DFT results

Formula	Space group	Case	Functional	Result	lab value
tetragonal Ca2MgZnN	P4/mmm	-	r2SCAN meta-GGA	lattice parameter along the a axis 4.925 Å; unit cell dimension c 4.207 Å; density 2.992 g/cm3; mean nearest-neighbour (NN) spacing 2.474 Å	-
tetragonal La4BiS7	P-4m2	at p = 4 GPa	r2SCAN meta-GGA	lattice parameter along the a axis 4.052 Å; unit cell dimension c 16.85 Å; density 5.936 g/cm3; mean nearest-neighbour (NN) spacing 2.875 Å; d_min(Bi–first shell) 2.865 Å; longest center-to-vertex distance in the Bi coordination polyhedron 2.865 Å	-
tetragonal Ni3PdPt4Pb4	I4mm	-3% (100) biaxial strain	r2SCAN meta-GGA	lattice parameter along the a axis 5.699 Å; unit cell dimension c 12.94 Å; density 14.99 g/cm3; mean nearest-neighbour (NN) spacing 2.607 Å; d_min(Pb–first shell) 2.621 Å; longest center-to-vertex distance in the Pb coordination polyhedron 3.048 Å	-
tetragonal Cr4BC	I422	+1.6% (001) biaxial strain	r2SCAN meta-GGA	lattice parameter along the a axis 5.111 Å; unit cell dimension c 4.205 Å; density 6.980 g/cm3; mean nearest-neighbour (NN) spacing 2.149 Å; d_min(Cr–first shell) 2.173 Å; longest center-to-vertex distance in the Cr coordination polyhedron 2.715 Å	-
hexagonal Zr4NiGaN2	P-6m2	+1.5% (0001) biaxial strain	r2SCAN meta-GGA	lattice parameter along the a axis 3.311 Å; unit cell dimension c 13.22 Å; density 6.896 g/cm3; mean nearest-neighbour (NN) spacing 2.417 Å; d_min(Ni–first shell) 2.662 Å; longest center-to-vertex distance in the Ni coordination polyhedron 2.662 Å	-
tetragonal Y3CoZn2	P4/mmm	at p = 1 GPa	DFT (PBEsol)	lattice parameter along the a axis 3.405 Å; unit cell dimension c 10.45 Å; density 6.258 g/cm3; mean nearest-neighbour (NN) spacing 2.941 Å; d_min(Co–first shell) 2.883 Å; longest center-to-vertex distance in the Co coordination polyhedron 2.883 Å	-
monoclinic C5H8F4N2O	C2/c	+0.75% (001) biaxial strain	r2SCAN+D3(BJ)	lattice parameter along the a axis 10.20 Å; b-axis lattice constant 10.60 Å; unit cell dimension c 6.743 Å; density 1.786 g/cm3; mean nearest-neighbour (NN) spacing 1.228 Å; d_min(N–first shell) 1.409 Å	C5H8F4N2O (C2/c): a = 10.33, b = 10.607, c = 6.864 Å (93 K, on the paper's own axes)
PbTaNbV2O11	R3m	-2% biaxial strain in the (0001) plane	r2SCAN meta-GGA	lattice parameter along the a axis 5.455 Å; unit cell dimension c 27.75 Å; density 5.286 g/cm3; mean nearest-neighbour (NN) spacing 1.804 Å; d_min(Ta–first shell) 1.917 Å; longest center-to-vertex distance in the Ta coordination polyhedron 2.008 Å	-